According to r²SCAN+SOC, Al2TaC2 (space group Immm, no. 71) (at a pressure of 4.5 GPa) has a mean atomic volume of 11.6 Å3/atom.
According to PBEsol, Ga2SeSTe (space group Cc, no. 9) (+3% [010]/[001] shear strain) has a computed minimum direct band gap of 1.768 eV.
According to PBEsol+SOC, chromium diarsenide (space group Pnnm, no. 58) (remark: not the ground state; doubtful: it includes the strain energy of another functional's geometry) has a total energy with respect to the C2/m structure of 138.3 meV/atom.
At the PBEsol+D3(BJ) level, germanium disulphide (space group I-42d, no. 122) (+2% isotropic strain within the (100) plane) shows an electron effective mass m* of 0.61 mₑ.
At the PBEsol level, KNaTa2O6 (space group Amm2, no. 38) (remark: without LO-TO splitting) shows a highest optical phonon frequency at Γ of 875 1/cm.
At the r2SCAN level, As2TeO6 (space group Aea2) shows a ρ_calc of 5.055 g/cm3, a mean nearest-neighbor separation of 1.851 Å, a unit-cell edge length a of 4.839 Å, a cell parameter along the b axis of 19.02 Å, a length of lattice vector c of 5.331 Å and an average As-site bond length (6 nearest neighbors) of 2.384 Å.
According to r2SCAN, LaRu2Si (space group Cmcm, no. 63) (at a pressure of 8 GPa) has a d_max from Si to its first coordination shell of 2.433 Å and a volume strain εV of -4.983 %.
At the r²SCAN+D3(BJ) level, Ti4SnS10 (space group C2/m, no. 12) (constrained to the Hf4SnS10 lattice) shows a reciprocal of the direction-averaged inverse hole effective mass of 1.033 mₑ.
According to PBEsol+D3, LiInGeS4 (space group I-4) has a formation enthalpy of -0.80 eV/atom.
At the PBEsol level, SnZrO3 (space group P4mm, no. 99) ([110] axis strained uniaxially by -0.5%) shows a reciprocal of the direction-averaged inverse hole effective mass of 0.491 mₑ.
At the PET-MAD-S 1.6 (machine-learned potential) level, V2Pd3 (space group I4/mmm, no. 139) shows a mean atomic volume of 14.2 Å3/atom.
At the HSE06 level, AgFeSnSe4 (space group Imma) (+2% biaxial strain in the (001) plane) (remark: doubtful) shows a computed VBM–CBM gap of 0.33 eV.
At the PBEsol level, Mn2Co2Ni5 (space group C2/m, no. 12) shows an average Mn-site bond length (12 nearest neighbors) of 2.485 Å.
According to r2SCAN, Ga2Al2NAs3 (space group P3m1) has a formation enthalpy of -0.46 eV/atom.
At the N12 level, Sr2Pd4As3Sb (space group P-4m2, no. 115) shows a mean atomic volume of 20.1 Å3/atom.
At the PBEsol level, CaIr2In2 (space group I4/mmm) (started as I4/mmm) shows a ρ_calc of 10.23 g/cm3, a mean nearest-neighbor separation of 2.703 Å, a unit-cell edge length a of 4.383 Å, a length of lattice vector c of 11.05 Å and a shortest interatomic distance involving Ir of 2.404 Å.
At the LDA level, wurtzite ZnTe (space group P63mc) (-2.4% biaxial strain in the (10-10) plane, other dimensions held) (remark: doubtful: the result may owe much to the strain of another method's geometry) shows a computed VBM–CBM gap of 1.17 eV. As measured, ZnTe (P63mc) has a band gap of 2.3 eV (nanostructure, micro-photoluminescence of single nanowires at room temperature).
According to r2SCAN, CsCl-type ScAg (remark: without LO-TO splitting) has a highest optical phonon frequency at Γ of 166 1/cm.
At the r2SCAN level, Hf2FeIr3 (space group Cmmm) (+1.5% uniaxial strain along [001], other dimensions held) shows a computed VBM–CBM gap of 0.00 eV.
At the PBEsol0 level, AgCdGaTe3 (space group Cm) (Cm order with 57% unlike pairs) shows a computed VBM–CBM gap of 1.30 eV.
At the HSE06 level, Ba6Ni5O15 (space group R32, no. 155) (+1% isotropic strain within the (10-10) plane) shows a computed VBM–CBM gap of 2.44 eV.
At the HSE06+D3 level, krypton (space group Im-3m, no. 229) (at a pressure of 4 GPa) shows a mean atomic volume of 33.9 Å3/atom.
At the HSE06 level, VNi (space group R-3m) shows a D(E) averaged from about 0.2 eV below to about 0.2 eV above EF of 0.683 states/eV per atom and a Fermi-surface average of vF of 4.721 10⁵ m/s.
According to r2SCAN, Pd7Al (space group I4/mmm) (on the lattice of Ag7Al) has a mean nearest-neighbor separation of 2.831 Å and an average Pd-site bond length (12 nearest neighbors) of 2.893 Å.